Computed values

- Ca4IrCu [C2/c], (001) surface, 8.0 Å film: HISS calculated band gap 0.0 eV
- NbV3Te8 [R-3m]: BEEF-vdW calculated band gap 0.0 eV
- In4BiSb3O8 [R-3m]: HSE06 calculated band gap 0.0 eV
- Mg2Cr2O7(110) slab [C2/m], 4.9 Å film: r2SCAN+rVV10 calculated band gap 0.0 eV
- Rb2MgClBr3 [Immm], (100) surface, 10.0 Å film: HSE06 calculated band gap 4.6 eV
- As2OSe2 [C2/m]: HSE06+D3 calculated band gap 1.4 eV
- V2Te3 [C2/m], free-standing 2D crystal, 1 layer: rVV10 calculated band gap 0.0 eV
- Sc2AgGa2 [C2/m], (010) surface, 4.2 Å film: HSE06 calculated band gap 0.0 eV
- Sr3In4Ge2 [C2/m], (110) surface, 8.6 Å film: HSE06 calculated band gap 0.0 eV
- Sr2Mo3WS12 [C2]: HSE06 calculated band gap 1.2 eV
- Co3In2O8 [C2/m], (110) surface, 9.9 Å film: PBEsol calculated band gap 0.0 eV
- TaRuRhGe [I-4m2], (100) surface, 6.0 Å film: HSE06 calculated band gap 0.0 eV
- ZrSe2I2 [C2/m], free-standing 2D crystal, 4 layers: HSE03+SOC calculated band gap 1.7 eV
- CaPtH4 [Immm], (100) surface, 3.9 Å film: r²SCAN calculated band gap 3.1 eV
- Mg3CdIr4Rh4Al4 [P-43m]: r²SCAN calculated band gap 0.0 eV
- SrNi2Ge(11-20) slab [R-3m], 8.2 Å film: HISS calculated band gap 0.0 eV
- barite-type BaCrO4(100) slab, 13.5 Å film: PBEsol calculated band gap 2.5 eV [measured: bulk BaCrO4 (Pnma): band gap 2.63 eV (powder, UV-visible diffuse reflectance)]
- Ag4Cu(100) slab [P4/nmm], 8.6 Å film: HSE12 calculated band gap 0.0 eV
- ZrTa2Si2(101) slab [P4/mbm], 9.3 Å film: HSE06 calculated band gap 0.0 eV
- Ru4AuAl5 [P4/mmm]: rev-vdW-DF2 calculated band gap 0.0 eV
- HfIrCoIn(110) slab [F-43m], 6.7 Å film: HSE06 calculated band gap 0.0 eV
- Ta4CoSi(101) slab [P4/mcc], 7.7 Å film: r²SCAN calculated band gap 0.0 eV
- Rh2Pd13 [P-1]: HISS calculated band gap 0.0 eV
- SnGeBi2Se5 [Cm]: HSE06 calculated band gap 0.5 eV
- KNaCd2Sb2(11-20) slab [P-3m1], 7.2 Å film: HSE06 (remark: doubtful) calculated band gap 0.6 eV
- HfTiSi2O8 [Imm2]: DD-RSH-CAM calculated band gap 5.0 eV
- CuInSiSe4 [C2]: evGW@r2SCAN calculated band gap 2.1 eV
- ordered Sb2S0.5Te2.5 [C2/m]: r2SCAN+D3(BJ) calculated band gap 0.2 eV
- NaCuBrI(11-20) slab [P3m1], 10.8 Å film: HISS calculated band gap 3.8 eV
- UCuGa [P63/mmc], (11-20) surface, 4.6 Å film: PBEsol calculated band gap 0.0 eV
- Zr5Ga3, (101) film, about 7 Å thick: HSE06 calculated band gap 0.0 eV
- KLiO(001) slab [Cmce], 12.8 Å film: HSE06 calculated band gap 3.2 eV